Calculations on SnGaMg₅ (#123) with r²SCAN yield a B_0 of 47 GPa.

Calculations on Ti₃C₂As (#194) with r²SCAN yield a B_0 of 203 GPa.

Calculations on MnLaSbO₆ (#149) with r²SCAN yield a B_0 of 152 GPa.

With r2SCAN+U, we obtain for CdMn15O4F24 (Cm) a B_0 of 110 GPa.

With r²SCAN, we obtain for ZrHf (#187) a B_0 of 103 GPa.

With r²SCAN, we obtain for TaV2C (Cmcm) a B_0 of 270 GPa.

With r²SCAN, we obtain for stillwellite-type calcium borophosphate a B_0 of 107 GPa.

Calculations on Ni₃Si₂O₅(OH)₄ (nickel silicate hydroxide) (#157) with r2SCAN+U+rVV10 yield a B_0 of 83 GPa.

With r²SCAN, we obtain for Zr₄BN₂ (#91) a B_0 of 172 GPa.

With r2SCAN+U+rVV10, we obtain for MgNbOF₅·4H₂O (#4) a B_0 of 21 GPa.

Calculations on KC₄O₃N₂H₄I (#14) with r²SCAN yield a B_0 of 10 GPa.

With r²SCAN, we obtain for HgNi2Se3 (P-3m1) a B_0 of 58 GPa.

Calculations on TiSi₁₇N₂₄ (#6) with r²SCAN yield a B_0 of 246 GPa.

With r²SCAN, we obtain for CdBaS₂ (#62) a B_0 of 32 GPa.

Calculations on C15 Pt₂La with r²SCAN yield a B_0 of 156 GPa.

Calculations on BiPd₂Th₂ (#127) with r²SCAN yield a B_0 of 105 GPa.

With r²SCAN, we obtain for Al₃Zr₅C (#193) a B_0 of 109 GPa.

In the lab, Sr2N (R-3m) shows a bulk modulus of 33 GPa (synchrotron powder XRD in a diamond-anvil cell at room temperature). With r2SCAN+rVV10, we obtain for Sr₂N (strontium subnitride) (#166) a B_0 of 28 GPa.

With r2SCAN+rVV10, we obtain for Ga₃InSe₄ (#156) a B_0 of 31 GPa.

With r²SCAN, we obtain for Na₂Ti₃O₇ (sodium trititanate) (#11) a B_0 of 105 GPa.

With r²SCAN, we obtain for ScNi3Si2 (C2/m) a B_0 of 168 GPa.

Calculations on HfTa2C3 (Immm) with r²SCAN yield a B_0 of 309 GPa.

Calculations on TaMoS4 (Pm) with r2SCAN+D4 yield a B_0 of 52 GPa.

Calculations on Al2GeSe (P-4m2) with r2SCAN+rVV10 yield a B_0 of 64 GPa.